FeZr₆As₂ [P6̄2m] by DFT-HSE06 → DOS near EF (about ±0.4 eV) 0.679 states/eV per atom
KSeO₄ [P1̄] by DFT-r2SCAN → electron effective mass 1.62 m0
MgCdZn2O4 [I-4], As substituting for O, 1 in 16 by DFT-r2SCAN (remark: doubtful) → total spin magnetic moment of the cell 0.333 μ_B, largest on-site spin moment 0.112 μ_B
IrAg₂F₆ [P3̄1m], neutral vacancy on the fluorine sublattice (VF), 27-atom cell by HISS → total spin magnetic moment of the cell 2 μ_B, largest on-site spin moment 0.661 μ_B
Al₃Cu₄ [R3̄] by DFT-PBEsol → E_f -0.20 eV atom⁻¹
monazite-type BiPO₄, germanium substitutional on phosphorus (GeP), 1 in 4 by DFT-HSE06 → computed widest band gap in the vicinity of the Fermi level 4.376 eV, computed energy gap between occupied and unoccupied states 0.253 eV, total spin magnetic moment of the cell 1 μ_B, largest on-site spin moment 0.277 μ_B; vs experiment: undoped BiPO4 (P21/c): band gap = 3.87 eV (powder, diffuse reflectance)
LaBaS₂F [P4/nmm], (100) surface, 4.2 Å film by DFT-HSE06 → computed VBM–CBM gap 3.12 eV
Mn₃Cr₃O₈ [C2/m], tungsten substitutional on chromium (WCr) (site 1 of 2), 1 in 6 by DFT-r2SCAN (remark: not the ground state; doubtful: the moment doesn't fit the electron count, so bands are partly filled on this k-mesh) → total spin magnetic moment of the cell 40.88 μ_B, largest on-site spin moment 4.139 μ_B
Cu₂Pd₅Sb [Fmmm], lead substitutional on antimony (PbSb), 1 in 4 by DFT-HSE06 → DOS near EF (about ±0.4 eV) 0.293 states/eV per atom
VCs₂F₄ [I4/mmm], (100) surface, 4.2 Å film by r2SCAN+D3(BJ)-ATM (remark: not the ground state) → total magnetic moment per atom 0.43 μ_B/atom
HgAcO₆I [P312], neutral interstitial hydrogen (Hᵢ), 27-atom cell, from the pure elements by DFT-HSE06 (remark: doubtful: it includes the strain energy of another functional's geometry) → formation enthalpy 2.50 eV
CrInScF₆ [C2], (100) surface, 5.8 Å film by DFT-HSE06 → total magnetic moment per atom 0.44 μ_B/atom
MgZnGa4O8 [R3m] by HISS → computed widest band gap in the vicinity of the Fermi level 5.079 eV, computed energy gap between occupied and unoccupied states 5.079 eV; vs experiment: MgZnGa4O8 (alloy, Fd-3m): band gap = 4.75 eV (optical absorption)
Nb₂ScSi₂ [P4/mbm], (100) surface, 6.9 Å film by HISS → E_vac − EF 3.87 eV
Y3CuSiSe7 [P63], neutral Y vacancy, 24-atom cell by DFT-PBEsol (remark: doubtful: the moment doesn't fit the electron count, so bands are partly filled on this k-mesh) → computed widest band gap in the vicinity of the Fermi level 1.449 eV, computed energy gap between occupied and unoccupied states 0.000 eV
ScAgO₂ [C2/m] by DFT-PBEsol → average volume per atom 13.6 Å^3/atom